## lanthanum scandate (P3m1)
DFT (PBE) results
calculated minimum direct band gap: 3.648 eV
experiment: LaScO3 (Pnma): band gap = 6.0 eV (onset of optical conductivity)

## PbSrTiSnO$_{6}$ (P4/mmm)
DFT (PBEsol) results
calculated minimum direct band gap: 2.347 eV

## HfSiO4 (I-4m2), -1.5% biaxial strain in the (001) plane
DFT (PBE) results
calculated minimum direct band gap: 4.098 eV

## tungsten trioxide (Pm$\bar{3}$m)
AM05 results
calculated minimum direct band gap: 1.613 eV
experiment: WO3 (P21/c): smallest direct gap = 3.5 eV (direct optical gap, photoelectrochemical)

## sinoite (disilicon dinitride oxide)
r2SCAN meta-GGA results
calculated minimum direct band gap: 5.437 eV

## Si2COS (Cc), -0.8% uniaxial strain along [010]
PBE0@PBE results
calculated minimum direct band gap: 4.644 eV

## ordered Cs$_{0.5}$Na$_{1.5}$S (C2/m), constrained to the CsAg$_{3}$S$_{2}$ lattice
HSE06 hybrid DFT results
calculated minimum direct band gap: 3.087 eV

## SrPbZr$_{2}$O$_{6}$ (Pmm2), uniaxially strained by -3.6% along [010], zero transverse strain
DFT (PBEsol) results
calculated minimum direct band gap: 3.413 eV

## BaSrMg4P4 (P-3m1)
revPBE results
calculated minimum direct band gap: 1.715 eV

## zinc silicon nitride (P3m1)
GW (G0W0@LDA) results
calculated minimum direct band gap: 2.027 eV

## orthorhombic perovskite barium titanate, +2.4% (100) biaxial strain, out-of-plane dimension fixed
HSE06 hybrid DFT results
calculated minimum direct band gap: 4.696 eV
experiment: unstrained BaTiO3 (P4mm): smallest direct gap = 3.05 eV (298 K, optical absorption)

## lithium hexafluoroarsenate (R$\bar{3}$), biaxial ε$_{∥}$ = +1.6%, (0001) plane
GW (G0W0@PBE) results
calculated minimum direct band gap: 10.67 eV

## magnesium titanate (R3c), constrained to the MgSiO$_{3}$ lattice
HSEsol results
calculated minimum direct band gap: 5.503 eV
experiment: unstrained MgTiO3 (R-3): band gap = 3.7 eV (298 K)

## Ca$_{2}$SbTaO$_{6}$ (I4/m)
HSEsol results
calculated minimum direct band gap: 2.573 eV

## B4 magnesium oxide
rSCAN results
calculated minimum direct band gap: 4.229 eV
experiment: MgO (Fm-3m): band gap = 7.67 eV (ground-state structure, not zinc-blende; at Γ)

## ScZnInO$_{4}$ (R3m), -0.8% axial strain in the [11$\bar{2}$0] direction
DFT (PBEsol) results
calculated minimum direct band gap: 1.809 eV

## HfSiC$_{2}$ (P3m1), biaxial ε$_{∥}$ = +1.5%, (0001) plane
HSE06@PBE results
calculated minimum direct band gap: 1.700 eV

## Si5GeN8 (Cc), -1% biaxial strain in the (001) plane
HSE06@PBE results
calculated minimum direct band gap: 6.076 eV

## magnesium orthosilicate (Fd$\bar{3}$m)
PBE0 results
calculated minimum direct band gap: 7.378 eV
experiment: Mg2SiO4 (forsterite, Pnma): band gap = 8.4 eV (single crystal)

## ordered Hf$_{0.5}$Zr$_{0.5}$GeO$_{4}$ (I$\bar{4}$)
mBJ results
calculated minimum direct band gap: 5.641 eV

## α-cristobalite germanium dioxide, biaxial ε$_{∥}$ = +1%, (001) plane
DFT (PBEsol) results
calculated minimum direct band gap: 3.021 eV
experiment: unstrained GeO2 (rutile, P42/mnm): band gap = 4.6 eV

## RbScTi$_{2}$O$_{6}$ (I$\bar{4}$2m)
DFT (PBE) results
calculated minimum direct band gap: 1.882 eV

## Ga2SeS, sheet
DFT (PBEsol) results
calculated minimum direct band gap: 2.360 eV

## barium titanium sulfide (Amm2)
DFT (PBEsol) results
remark: doubtful: the gap is so narrow that the bands may be crossed or inverted
calculated minimum direct band gap: 0.783 eV
experiment: BaTiS3 (hexagonal, P63cm): band gap = 0.3 eV (approximate value)